Calculations on cubic Th₆Mn₂₃ [Fm3̄m] with DFT (r2SCAN) yield an average volume per atom of 18.3 Å³ per atom. Measurements on it find a volume of 16.93 Å³/atom (diffraction). With DFT (r2SCAN), we obtain for cubic Ta₂NbOs [Fm3̄m] an average volume per atom of 16.6 Å³ per atom. With DFT (r2SCAN), we obtain for Rh5AgZn6 [Immm] an average volume per atom of 13.6 Å³ per atom. With r2SCAN+rVV10, we obtain for cubic La₄Ge₃ [I4̄3d] an average volume per atom of 29.2 Å³ per atom. Calculations on orthorhombic Ba₅Ga₆O₁₄ [Cmc2₁] with r2SCAN+rVV10 yield an average volume per atom of 16.0 Å³ per atom. With DFT (r2SCAN), we obtain for Th2Zn17-type Sm₂Fe₁₅Al₂ an average volume per atom of 14.2 Å³ per atom. With DFT (r2SCAN), we obtain for fluor-topaz (Al₂SiO₄F₂) an average volume per atom of 9.5 Å³ per atom. Experimentally, it has a volume of 9.57 Å³/atom (298 K, diffraction). With DFT (r2SCAN), we obtain for orthorhombic Mn₃Co₂RuAs₃ [Amm2] an average volume per atom of 13.7 Å³ per atom. With r2SCANh, we obtain for tetragonal PbTiO₄ [I4₁md] an average volume per atom of 12.0 Å³ per atom. With DFT (r2SCAN), we obtain for Co2TaGa [Fm-3m] an average volume per atom of 12.9 Å³ per atom. In the lab, it shows a volume of 12.99 Å³/atom (diffraction). Calculations on cubic Cs₂NaTlF₆ [Fm3̄m] with DFT (r2SCAN) yield an average volume per atom of 18.2 Å³ per atom. Calculations on MgZnSi2P4 [I-4] with LAK yield an average volume per atom of 20.2 Å³ per atom. With DFT (r2SCAN), we obtain for orthorhombic Sr₂CaO₃ [Fddd] an average volume per atom of 16.0 Å³ per atom. Calculations on orthorhombic Mn₃As [Cmcm] with DFT (r2SCAN) yield an average volume per atom of 15.3 Å³ per atom. Calculations on BaSrSiS4 [P21/m] with r2SCAN+rVV10 yield an average volume per atom of 25.4 Å³ per atom. Calculations on monoclinic Zr₂S₃ [P2₁/m] (ISPIN = 1) with DFT (r2SCAN) yield an average volume per atom of 20.6 Å³ per atom. Calculations on tetragonal Pt₅InSi [P4/mmm] with DFT (PBEsol) yield an average volume per atom of 15.7 Å³ per atom. With DFT (r2SCAN), we obtain for hexagonal FeAl₆Si₂ [P6̄2m] an average volume per atom of 15.2 Å³ per atom. Calculations on monoclinic Sb₃Se₄ [C2/m] with optB86b-vdW yield an average volume per atom of 27.8 Å³ per atom. Calculations on triclinic P₄S₁₀ [P1̄] with r2SCAN+rVV10 yield an average volume per atom of 24.9 Å³ per atom. Calculations on hexagonal SrAgAs [P6₃/mmc] with DFT (r2SCAN) yield an average volume per atom of 24.9 Å³ per atom. Experiment gives it a volume of 24.55 Å³/atom (diffraction). With r2SCAN+rVV10, we obtain for rhombohedral Y₂SiS [R3̄m] an average volume per atom of 23.1 Å³ per atom. With DFT (r2SCAN), we obtain for tetragonal FeCo₄Ni₄ [I4/mmm] an average volume per atom of 10.7 Å³ per atom. Calculations on rhombohedral Ti₈O₁₃ [R3̄] with DFT (r2SCAN) yield an average volume per atom of 11.4 Å³ per atom.